We ran PBEsol on a sheet of WSeTe (+1% uniaxial strain in its plane, at right angles to a shortest lattice vector) and found that its effective mass of electrons is 0.33 m_0. We ran SCAN on Mg2CdCaSe4 (Cm) (on the lattice of Mg2CdCaS4) and found that its effective mass of electrons is 0.22 m_0. We ran PBE on AgDyS2 (R-3m) and found that its electronic density of states near the Fermi level (within about 0.2 eV) is 1.202 states/eV per atom, its average v_F is 0.675 10⁵ m/s, its spin polarisation of the electronic states near the Fermi level is -96.02 % and its highest spin moment of any atom is 4.691 μB. We ran PBEsol on CrN6Zr5 (Pmmm, no. 47) (in the Zr5TiN6 lattice) and found that its magnetization M is 0.21 μB per atom. When a sheet of PtPdSe2S2 (+1.5% uniaxial strain along a shortest lattice vector, other dimensions held) is calculated with PW91 (remark: doubtful), the ionisation energy is 5.79 eV. When FeMnNi2 (I-4m2, no. 119) (under biaxial strain of +1.2% in the (001) plane) is calculated with PBE (remark: not the ground state), the computed electronic band gap is 0.00 eV. When CoFe4NiPt2 (Cm, no. 8) (under biaxial strain of -2.25% in the (001) plane) is calculated with PBEsol, the magnetization M is 1.68 μB per atom. We ran PBEsol on RuSi (P-6m2, no. 187) (remark: without LO-TO splitting) and found that its highest Γ-point phonon frequency is 397 cm^-1. When HfSnS2Se2 (P3m1) (-3.6% biaxial strain in the (0001) plane) is calculated with SevenNet-l3i5+D3(BJ) (machine-learned potential), the strain energy E_s is 28.46 meV per atom and the mean in-plane normal stress in the tension-positive convention is -5.656 GPa. In experiments on LaNi5 (P6/mmm), the volume is 14.46 Å³/atom (diffraction). We ran RPBE on CaCu5-type LaNi5 and found that its cell volume per atom is 14.6 Å3/atom. Experiment gives unstrained CdS (zincblende, F-43m) a band gap of 2.4 eV (300 K, direct). When zinc blende CdS (F-43m, no. 216) (under biaxial strain of -1.5% in the (001) plane) is calculated with HSE06, the computed electronic band gap is 1.82 eV. In the lab, As (R-3m) shows a volume of 21.52 Å³/atom (299 K, diffraction). When simple cubic As is calculated with optB86b-vdW, the cell volume per atom is 20.3 Å3/atom.